DFT results

When InAu3 in #59 is calculated with PBE, the volume is 18.9 Å³/atom. As measured, it has a volume of 17.98 Å³/atom (diffraction).

When OsNi3 in #139 is calculated with SevenNet-l3i5 (machine-learned potential), the volume is 11.7 Å³/atom.

We ran PET-OMat-S (machine-learned potential) on fluorite-type lanthanum dihydride in #225 (fluorite (C1) input geometry) and found that its volume is 15.1 Å³/atom. In experiments on it, the volume is 15.17 Å³/atom (diffraction).

When WO3 in P4/nmm is calculated with PET-MAD-S 1.6 (machine-learned potential), the volume is 13.9 Å³/atom. Measurements on it find a volume of 13.83 Å³/atom (diffraction).

When cristobalite-type germania in #92 (-1.2% (001) biaxial strain) is calculated with PBE+D3(BJ), the volume is 14.4 Å³/atom. Experimentally, unstrained GeO2 (P42/mnm) has a volume of 9.20 Å³/atom (diffraction).

We ran PBEsol on beta-palladium hydride and found that its volume is 8.4 Å³/atom. When it is measured, the volume is 8.12 Å³/atom (diffraction).

We ran PBE on fcc yttrium in #225 and found that its volume is 32.4 Å³/atom. When Y (P63/mmc) is measured, the volume is 33.18 Å³/atom (diffraction).

We ran rigid-ion Morse (force field) on Zn2MgO3 in #156 (+0.75% (10-10) biaxial strain) and found that its volume is 11.8 Å³/atom.